First-principles data

DFT (r2SCAN) run on BaAl2O(BO3)2 (R32) finished: net magnetization = 0.00 Bohr magnetons per atom
DFT (r2SCAN) run on KEr2CuSe4 (Cmcm) (remark: 4f moments left out) finished: net magnetization = 0.00 Bohr magnetons per atom
DFT (r2SCAN) run on ZnGa2SiP4 (I-42m) finished: net magnetization = 0.00 Bohr magnetons per atom
r2SCAN+U run on CaMn2SnO6 (R3) (remark: the magnetic order is undecided) finished: net magnetization = 0.00 Bohr magnetons per atom
DFT (r2SCAN) run on BeIn2S4 (I-42m) finished: net magnetization = 0.00 Bohr magnetons per atom
DFT (r2SCAN) run on Ti5Si3C (P6_3/mcm) finished: net magnetization = 0.00 Bohr magnetons per atom
DFT (r2SCAN) run on Mn5Si3-type Zr5Si3 (P63/mcm) finished: net magnetization = 0.00 Bohr magnetons per atom
DFT (r2SCAN) run on BaSr3SbAsO (I4mm) finished: net magnetization = 0.00 Bohr magnetons per atom
DFT (r2SCAN) run on Ti3SbN (Cmcm) finished: net magnetization = 0.00 Bohr magnetons per atom
r2SCAN+U run on Sr3RuO6 (R-3) (remark: the magnetic order is undecided) finished: net magnetization = 0.00 Bohr magnetons per atom
DFT (r2SCAN) run on Ca2ZnN (Cmcm) finished: net magnetization = 0.00 Bohr magnetons per atom
r2SCAN+U run on ZnCoFe4O8 (R3m) finished: net magnetization = 0.93 Bohr magnetons per atom; vs expt.: Co0.5Zn0.5Fe2O4 (alloy, Fd-3m): saturation moment per atom 0.8286 μB (nanostructure, 4 K, VSM to 10 T)
HSE06+D3 run on Na2PtS2 (Cmc21) finished: net magnetization = 0.00 Bohr magnetons per atom
DFT (r2SCAN) run on BaMgPF (P4/nmm) finished: net magnetization = 0.00 Bohr magnetons per atom
DFT (r2SCAN) run on Ba4P2O (I4/mmm) finished: net magnetization = 0.00 Bohr magnetons per atom
DFT (r2SCAN) run on Na2O2 (P-62m) finished: net magnetization = 0.00 Bohr magnetons per atom
DFT (r2SCAN) run on scheelite-type KTcO4 finished: net magnetization = 0.00 Bohr magnetons per atom
DFT (r2SCAN) run on Ca3SiBr2 (C2/m) finished: net magnetization = 0.00 Bohr magnetons per atom
r2SCANh run on LiMgAlH6 (P321) finished: net magnetization = 0.00 Bohr magnetons per atom
DFT (r2SCAN) run on Zr3Pd4Bi4 (I-42m) finished: net magnetization = 0.00 Bohr magnetons per atom
DFT (r2SCAN) run on NbV2O6 (P1) finished: net magnetization = 0.00 Bohr magnetons per atom
DFT (r2SCAN) run on åkermanite (Ca2MgSi2O7) finished: net magnetization = 0.00 Bohr magnetons per atom
hybrid DFT (HSE06) run on chalcopyrite CuInS2 (I-42d) finished: net magnetization = 0.00 Bohr magnetons per atom
DFT (r2SCAN) run on CaFe2As2 (I4/mmm) finished: net magnetization = 0.00 Bohr magnetons per atom
r2SCAN+U run on CrGeSbO6 (P4_2nm) finished: net magnetization = 0.00 Bohr magnetons per atom
DFT (r2SCAN) run on Hg2BeTe3 (Imm2) finished: net magnetization = 0.00 Bohr magnetons per atom
r2SCAN+U run on CuCrTeO6 (P42nm) finished: net magnetization = 0.11 Bohr magnetons per atom
DFT (r2SCAN) run on Mn2FeIrP2 (Pmc2_1) finished: net magnetization = 0.00 Bohr magnetons per atom
DFT (r2SCAN) run on Ag3Cu3P2S8 (P1) finished: net magnetization = 0.00 Bohr magnetons per atom
SCAN run on MgAl2O4 spinel (Fd-3m) finished: net magnetization = 0.00 Bohr magnetons per atom
DFT (r2SCAN) run on AcGaO3 (R-3c) finished: net magnetization = 0.00 Bohr magnetons per atom
DFT (r2SCAN) run on V10Ge3Si3 (Fmm2) finished: net magnetization = 0.00 Bohr magnetons per atom